Calculated properties

Calculations on Sc2TeSe (#160) with r2SCAN meta-GGA yield a calculated band gap of 0.00 eV. With r2SCAN meta-GGA, we obtain for the point defect P_i in Zr3GeN2 (#194) a relaxation volume of one P interstitial of 12.5 Å³ and a Δμ_tot of the cell upon incorporation of a single P atom of 0.00 Bohr magnetons. Calculations on the (310) surface plane of NbO (#221) with r2SCAN meta-GGA yield a surface energy γ of 2.04 J/m². Calculations on the (100) surface plane of Y3MgO (#221) with r2SCAN+rVV10 yield a surface energy γ of 1.21 J/m². Calculations on CaGeO3 (#63) with r2SCAN+rVV10 yield a net magnetic moment μ of 0.00 Bohr magnetons per atom. With r2SCAN meta-GGA, we obtain for SrIr2B2 (#70) a mean atomic volume of 15.3 Å³ per atom. Measurements on it find a volume of 15.19 Å³/atom (diffraction). With r2SCAN meta-GGA, we obtain for the (100) surface of PdSe2 (Pa-3) (remark: on (100), O next to Pd, H to Se) an E_a(H2O* dissociation, r2SCAN) of 1.81 eV, a r2SCAN activation energy for H2O dissociation from the gas phase of 1.61 eV, a r2SCAN dissociative adsorption energy of H2O (adjacent fragments) of 1.59 eV and a r2SCAN saddle-point energy for H2O dissociation of 1.608 eV. Calculations on K2Sn2Se5 (#15) with HSE06 hybrid DFT yield a calculated direct band gap of 1.85 eV and a calculated E_g (with SOC) of 1.67 eV. With r2SCAN+rVV10, we obtain for YBiTe3 (#160) a calculated direct band gap of 1.26 eV. With r2SCAN meta-GGA, we obtain for Ag13Au3 (Amm2) a mean atomic volume of 17.3 Å³ per atom. With r2SCAN meta-GGA, we obtain for ZrNbP (#62) a net magnetic moment μ of 0.00 Bohr magnetons per atom. Calculations on CaFeO2 (#113) with HSE06 hybrid DFT yield a formation energy from the elements of -2.27 eV atom⁻¹. Calculations on Nb5Re (#65) with r2SCAN meta-GGA yield a shear modulus G of 51 GPa and a Young's modulus of 140 GPa. Calculations on the (0001) surface of TiCr2AlC2 (P63/mmc) with r2SCAN meta-GGA (remark: on the Cr side of (0001), next to Cr) yield a r2SCAN dissociative adsorption energy of H2 (adjacent fragments) of -2.19 eV. Calculations on the (110) surface plane of MgGa2SnAs4 (#121) with r2SCAN meta-GGA yield a surface energy γ of 0.66 J/m². Calculations on Hf3Pd4As4 (#71) with r2SCAN meta-GGA yield a D_calc of 11.07 g/cm3, a signed distance to the hull of all other phases (positive above) of 159 meV per atom, an atomization energy per atom of 4.96 eV atom⁻¹ and a DOS at E_F of 0.29 per eV per atom. Calculations on Ag4Cu4Al8Te15S (#1) with HSEsol yield a net magnetic moment μ of 0.00 Bohr magnetons per atom. With r2SCAN meta-GGA, we obtain for CaCTeO5 (#61) a bulk modulus of 62 GPa. Calculations on the (213) surface plane of KNa2BN2 (#139) with r2SCAN+rVV10 yield a surface energy γ of 0.76 J/m². With r2SCAN meta-GGA, we obtain for ZrAgZn (#194) a D_calc of 8.30 g/cm3, a signed distance to the hull of all other phases (positive above) of 40 meV per atom, an atomization energy per atom of 3.52 eV atom⁻¹ and a DOS at E_F of 0.46 per eV per atom. With r2SCAN meta-GGA, we obtain for the (201) surface plane of Fe2Co5Ga (#55) an electron work function of 4.74 eV. With r2SCAN meta-GGA, we obtain for Y2ReAl3 (#166) a mean atomic volume of 19.4 Å³ per atom. With r2SCAN+rVV10, we obtain for Ca2PbI6 (#166) a bulk modulus of 14 GPa. With r2SCAN meta-GGA, we obtain for the (10-10) surface plane of hexagonal Ni3Sn (nonmagnetic calculation) a surface energy γ of 1.46 J/m². With HSE06+D3, we obtain for Bi2Sb2Te3Se3 (#160) a calculated band gap of 0.37 eV. Calculations on Ba3GaO (#221) with r2SCAN meta-GGA (remark: the magnetic order is undecided) yield a maximum atomic magnetic moment μ_max of 0.32 Bohr magnetons, a μ_0M of 0.05 T, an unsigned degree of spin polarisation at E_F of 39 % and a ferromagnetic stabilization energy relative to the lowest competing magnetic order of 4 meV per magnetic atom. Calculations on L21 Fe2CrAl with r2SCAN meta-GGA yield a mean atomic volume of 12.1 Å³ per atom. With r2SCAN meta-GGA, we obtain for Cu2CdGeSeS3 (#8) a calculated band gap of 0.59 eV. Calculations on PbY2Te4 (C2/m) with HSE06 hybrid DFT yield a calculated direct band gap of 2.00 eV and a calculated E_g (with SOC) of 1.70 eV. With r2SCAN meta-GGA, we obtain for the (112) surface of Zr2Cu2Si3 (P4/nmm) a surface energy γ of 1.63 J/m². With DFT (PBEsol), we obtain for the (110) surface plane of NdIr2 (#227) a surface energy γ of 2.12 J/m². With the RPA on two polymorphs (on r2SCAN's orbitals), we obtain for TiSiO4 (#216) a RPA energy relative to the other polymorph of 0.0 meV per atom.